DFT results

As measured, HfRu (Pm-3m) has a volume of 16.77 Å³/atom (diffraction). B2 HfRu (#221) was studied in DFT (r2SCAN), where its volume equals 17 Å³ per atom. Experiment gives K2SO4 (Pnma) a = 7.422, b = 5.723, c = 9.998 Å (15 K, diffraction, on the paper's own axes). beta-K$_2$SO$_4$ was studied in optB86b-vdW, where its lattice parameter along the a axis equals 7.451 Å, its length of lattice vector b equals 5.727 Å and its unit-cell parameter c equals 10.025 Å.